D024 Pd3Hf (P63/mmc) / r²SCAN / volume per atom 15.7 Å³ per atom; vs measured: volume 15.57 Å³/atom (diffraction)
Na2CdSnS4 (C2) / rVV10 / volume per atom 27.0 Å³ per atom
zinc-blende CdTe (F-43m) / r²SCAN-L / volume per atom 35.5 Å³ per atom; vs measured: volume 34.01 Å³/atom (diffraction)
rocksalt AgBr (Fm-3m) / LDA / volume per atom 21.8 Å³ per atom; vs measured: volume 24.04 Å³/atom (diffraction)
D022 VAl3 (I4/mmm) / HSE06+D3 / volume per atom 13.7 Å³ per atom
rocksalt SnTe / RPBE / volume per atom 34.1 Å³ per atom; vs measured: volume 31.45 Å³/atom (diffraction)
ZnSe / revPBE+D3 / volume per atom 22.3 Å³ per atom; vs measured: volume 22.76 Å³/atom (diffraction)
inverse spinel TiFe2O4 (Imma) / GGA-PBEsol / volume per atom 10.3 Å³ per atom; vs measured: TiFe2O4 (Fd-3m): volume 11.14 Å³/atom (diffraction)